Computed values

According to DFT (r2SCAN), Al3Fe2 (I4/mmm) has a D_calc of 5.15 g cm⁻³, a ΔE vs. competing phases of 56 meV/atom, a cohesive energy per atom of 4.22 eV/atom and a density of states at the Fermi level of 0.54 per eV per atom.
According to optB86b-vdW, AsSnTe3 (R3m) has a mean atomic volume of 29.6 Å^3/atom.
At the AMSET without the carriers' screening of phonons (r²SCAN's bands fitted to HSE06's, with spin-orbit coupling) level, Ba3O9W2 (R-3c) shows an electron mobility at 900 K (AMSET) of 0.0 cm²/(V s), a peak n-type thermoelectric power factor S²σ at 900 K from AMSET of 0.5 μW/(cm K²), an n-type Seebeck coefficient S (10¹⁹ cm⁻³, 900 K, AMSET) of -598 μV/K, a peak n-type ZT at 900 K with an assumed lattice thermal conductivity of 0.05, an electron drift mobility along the second-best axis at T = 900 K from AMSET of 0.0 cm²/(V s) and an electron POP scattering rate at 900 K (undoped crystal) of 1644.3 per ps.
According to optB86b-vdW, AgSe (C2/m) has a net magnetic moment μ of 0.00 μB/atom.
At the DFT (PBEsol) level, SSb3Sc4 (Cmmm) shows a net magnetic moment μ of 0.00 μB/atom.
According to DFT (r2SCAN), LiThRh2 (P4/mmm) has a D_calc of 10.67 g cm⁻³, a ΔE vs. competing phases of -68 meV/atom, a cohesive energy per atom of 5.30 eV/atom and a density of states at the Fermi level of 0.32 per eV per atom.
According to r²SCAN, from the Fermi surface, SeSi3Y4 (I4/mmm) has an average plasma frequency of 3.78 eV.
At the DFT (r2SCAN) level, BaNa2O6Si2 (P2_1) shows a K0 of 62 GPa.
At the DFT (r2SCAN) level, Cu5Ge3La2 (P4mm) shows a K0 of 101 GPa.
According to Boltzmann equation in r²SCAN+rVV10, with Bi's mass set to 121.8, AlBi3In2 (I-4m2) (temperature: 300, mass of: Bi, mass: 121.8) (remark: without scattering by electrons; metallic, and in good metals electrons carry most of the heat; the lattice part leaves out scattering by electrons, so may be too high) has a directionally averaged κL at 300 K from the r2SCAN phonon BTE with one element's mass altered of 4.17 W/m-K, a phonon thermal conductivity κph in the highest-κ direction at 300 K, from the Boltzmann equation with r2SCAN and a modified mass for one element of 4.73 W/m-K, a lattice thermal conductivity along the least conductive direction at 300 K (BTE, r2SCAN, one element's atomic mass modified) of 3.03 W/m-K, a κL,max/κL,min at 300 K (r²SCAN, BTE, mass of one element modified) of 1.56, a mean phonon thermal conductivity of the isotopically pure crystal at 300 K from the Boltzmann transport equation in r2SCAN, with the mass of one element altered of 4.17 W/m-K and an a-axis lattice thermal conductivity κ_lat at 300 K with mass substitution on one element (r2SCAN, phonon BTE) of 4.73 W/m-K.
According to r²SCAN+rVV10, GeSc2Te4 (C2/m) has an increase in Raman shift of the highest-energy Raman-allowed mode under a linear compression of 1% of 6.42 cm⁻¹.
According to DFT (r2SCAN), AlCa3Ga3 (C2/m) has a mean atomic volume of 24.2 Å^3/atom.
According to DFT (r2SCAN), Pd6S (P2_1/c) has a D_calc of 10.47 g cm⁻³, a ΔE vs. competing phases of 24 meV/atom, a cohesive energy per atom of 4.07 eV/atom and a density of states at the Fermi level of 0.49 per eV per atom.
According to DFT (PBEsol), C3TiV2 (P-3m1) has an electrical resistivity due to phonon scattering at 300 K along the least resistive direction of 36.84 μΩ-cm, a ratio of the largest to the smallest principal resistivity of 1.02, a phonon-limited electrical resistivity at 77 K from the Ziman formula of 2.53 μΩ-cm, a relative temperature coefficient of the electron-phonon resistivity, d(ln ρ)/dT, at 300 K of 0.449 % per K, a Drude scattering time τ at 300 K of 6.6 fs and a plasma frequency (PBEsol) of 4.47 eV.
According to hybrid DFT (HSE06), Na2MnSnS4 (P2/m) has a theoretical direct gap Eg^dir of 0.89 eV. Measurements on NaSn0.5Mn0.5S2 (alloy, trigonal, R-3m) find a band gap of 0.7 eV.
According to DFT (r2SCAN), C3Ti2W2 (C2/m) has a net magnetic moment μ of 0.00 μB/atom.
According to Meep, on r²SCAN, Ag2Ba5Bi (I4/mcm) (gap: HSE06, wavelength: 365, period: 100, width: 30, height: 150) has a WGP extinction ratio at 365 nm of 17.2 dB and a 365 nm transmittance as a wire-grid polarizer of 62 %.
At the r²SCAN+U level, Ba2CeCu4O8 (Cmmm) shows a D_calc of 6.44 g cm⁻³, a ΔE vs. competing phases of 29 meV/atom and a density of states at the Fermi level of 0.14 per eV per atom.
At the r²SCAN, at 300 K with vibrations level, ScSrTe4Y (Pnma) shows an equilibrium volume at 300 K (r2SCAN + phonons) of 33.32 Å^3/atom.
According to DFT (r2SCAN), NTeZr2 (R3m) has a modulus of rigidity of 76 GPa and a Young's modulus (Y) of 193 GPa.
According to DFT (r2SCAN), PtSr2Zn3 (Fmmm) has a D_calc of 6.49 g cm⁻³, a ΔE vs. competing phases of 23 meV/atom, a cohesive energy per atom of 2.77 eV/atom and a density of states at the Fermi level of 0.45 per eV per atom.
According to HSE06+D3, SiS2 (P63mc) has a mean atomic volume of 17.2 Å^3/atom. Experiment gives SiS2 (I-42d) a volume of 21.34 Å³/atom (diffraction).
According to DFT (r2SCAN), AuBPd4 (C2/m) has a K0 of 168 GPa.
At the r²SCAN+rVV10 level, the (110) face of Cs3F5Pd (P4/mbm) shows a surface energy σ of 0.37 J m-2.
According to DFT (r2SCAN), CReV2 (P6_3/mmc) has a theoretical energy gap of 0.00 eV.
At the r²SCANh level, Hg2SnSiP4 (I-4) shows a theoretical direct gap Eg^dir of 1.29 eV, a theoretical E_gap with SO coupling of 1.28 eV, a D_calc of 6.05 g cm⁻³ and a ΔE vs. competing phases of 8 meV/atom.
At the r²SCAN+rVV10, from the Fermi surface level, Pb3Se4Tl (Pm-3m) shows an average plasma frequency of 2.22 eV.
According to Boltzmann equation in r²SCAN, B2Cu2S3Te (C2) has a wave-like tunneling fraction of the lattice thermal conductivity at 300 K from the Boltzmann transport equation with r2SCAN of 2.94 %, a lattice thermal conductivity anisotropy ratio κ_max/κ_min at 300 K (BTE, r2SCAN) of 1.18, a smallest principal value of the lattice thermal conductivity tensor at 300 K from the Boltzmann transport equation with r²SCAN of 4.92 W/m-K, an average phonon linewidth-to-frequency ratio at 300 K from the Boltzmann transport equation with r2SCAN of 2.34 % and a Tr(κL)/3 (r2SCAN, T = 300 K) of 5.49 W/m-K.
According to DFT (r2SCAN), HfOZr4 (Cc) has a D_calc of 7.85 g cm⁻³, a cohesive energy per atom of 6.31 eV/atom and a density of states at the Fermi level of 0.504 per eV per atom.
At the strained cells' stresses (r²SCAN+rVV10) level, AgInGeSe4 (I-4) shows a longitudinal elastic modulus (AMSET input) of 62 GPa.
At the r²SCAN, quasi-harmonic to first order level, NTiZr (I4_1md) shows an average linear CTE at 300 K (r2SCAN) of 5.3 ppm/°C, a mean linear CTE (300–1000 K, r2SCAN) of 6.23 ppm/°C, a r2SCAN-calculated mean Grüneisen constant at 300 K of 1.15 and an αV BT (300 K, r²SCAN) of 2.69 MPa/K.
At the vdW-DF3-opt2 level, NbSe5 (Cmcm) shows a mean atomic volume of 24.5 Å^3/atom.